First-principles data

r²SCAN+D4 predicts that ZrCl2 (P6_3/mmc) has a crystal density of 4.10 g cm⁻³ and an energy relative to competing phases of -92 meV atom⁻¹.
r²SCAN, against HSE06's band edges gives interstitial Cu in Tm2YSiO5N (Cmc21) (remark: 4f levels left out) a donor ionisation energy (EC − ED) of 1.62 eV, an energy separation between the deepest defect level and the nearest band edge of 1.62 eV and an acceptor charge transition level referenced to the VBM of 4.08 eV.
r²SCAN+rVV10 gives Ag2BeSiS4 (Pc) a bulk elastic modulus of 77 GPa.
r²SCAN+rVV10 gives the (10-17) surface of (COS)(CO2)7 (R3) a surface energy σ of 0.11 J/m^2.
r2SCAN meta-GGA gives K6Sc7Zr14O14N14 (R3) an elastic shear modulus of 87 GPa and a Young's modulus (Y) of 219 GPa.
r2SCAN meta-GGA predicts that a neutral N vacancy in Ti2CN (P4/mmm) has a total magnetic moment difference (cell with one vacancy minus perfect cell) of 0.00 μB.
HSE06 hybrid DFT gives Lu3TaO7 (C222_1) a computed Eg (direct) of 5.20 eV and a computed band gap including spin-orbit coupling of 5.00 eV.
r2SCAN meta-GGA gives BaHSi2B2O8F (P1) a volume per atom of 10.6 A^3/atom.
HSE06 hybrid DFT gives Li5CuS3 (I-4m2) a computed bandgap energy of 3.43 eV.
r2SCAN meta-GGA predicts that a (211)-oriented surface of CuInSi4P4 (P1) (remark: may be polar) has a surface energy σ of 1.13 J/m^2.
r2SCAN meta-GGA predicts that Cr2C (Pnnm) has a bulk elastic modulus of 129 GPa.
r²SCAN+rVV10 gives HgF2·H2O (P21/m) a bulk elastic modulus of 46 GPa.
r2SCAN meta-GGA predicts that K2Ta3Se6 (P-62m) has a magnetic moment of 0.00 μ_B/atom.
r2SCAN meta-GGA predicts that GdTiTaO6 (P2_1/c) has a max. atomic moment of 6.87 μB, a magnetization of 0.00 T and an energy change from FM to the most stable non-FM ordering of -1 meV per magnetic atom.
As measured, LaNbO4 (C2/c) has a density of 5.906 g/cm³ (monoclinic, powder, X-ray density, XRD unit cell). DFT (PBEsol) predicts that fergusonite LaNbO4 (C2/c) has a crystal density of 6.03 g cm⁻³ and an energy relative to competing phases of -71 meV atom⁻¹.
DD-RSH-CAM with spin-orbit coupling predicts that Ta2IrPtGaGe (R3m) has a computed bandgap energy of 1.28 eV.
HSE06+D3 predicts that N2H8ThW6S20Br8Cl6 (P-1) has a volume per atom of 21.5 A^3/atom.
r²SCAN+U gives Ba7BiCu4Ir4O24 (P-4) a magnetic moment of 0.00 μ_B/atom.
r²SCAN+rVV10 predicts that PbGa3Te3I2 (P3m1) has a computed bandgap energy of 0.68 eV.
r²SCAN+rVV10 predicts that CdZnTe2 (P-4m2) has a crystal density of 5.76 g cm⁻³, an energy relative to competing phases of 12 meV atom⁻¹ and a cohesive energy of the solid of 2.52 eV/atom.
r²SCAN, against HSE06's band edges predicts that the N_{O} defect in Cu7GaAl6O14 (R-3) has an acceptor charge transition level referenced to the VBM of 0.69 eV, an energy separation between the deepest defect level and the nearest band edge of 0.69 eV, a peak emission energy Eem of the defect of 2.49 eV and a classical capture barrier height in the configuration coordinate diagram of 9.17 eV.
derived from HSE06, and from the study of doping limits (r²SCAN+rVV10, against HSE06's band edges) gives Mg30HgZnSe31 (P4mm) an energy span from the hole-doping limit to the electron-doping limit of 0.60 eV.
HSE06 hybrid DFT predicts that BaZn2N2 (P-3m1) has a magnetic moment of 0.00 μ_B/atom.
r²SCAN+rVV10 gives Pr3SbSe3 (C2) a bulk elastic modulus of 68 GPa.
HSE06 hybrid DFT predicts that SnB4O7 (Pmn2_1) has a computed bandgap energy of 4.77 eV.
r²SCAN+rVV10 predicts that NaSbN2 (Pna2_1) has an elastic shear modulus of 35 GPa and a Young's modulus (Y) of 91 GPa.
r2SCAN meta-GGA predicts that Cs2NdYTe4 (P2/m) (remark: 4f levels left out) has a computed bandgap energy of 1.62 eV.
r²SCAN+U predicts that Zn3CoO4 (Pmn2_1) has a volume per atom of 11.9 A^3/atom.
As measured, Mg2Cu (Fddd) has a formation enthalpy of -28.65 kJ/mol, or -0.09898 eV/atom (calorimetry). r2SCAN meta-GGA gives Mg2Cu (I4/mcm) a formation enthalpy of -0.09 eV/atom.
r²SCAN+rVV10 gives Na3Li3Sb2 (P-3m1) a volume per atom of 23.9 A^3/atom.
r2SCAN meta-GGA gives YCu3S3 (R-3) a volume per atom of 17.5 A^3/atom.
r2SCAN meta-GGA predicts that BaPd2Sn (P6_3/mmc) has a crystal density of 7.48 g cm⁻³, a cohesive energy of the solid of 4.11 eV/atom and an electronic density of states at the Fermi level N(EF) of 0.577 per eV per atom.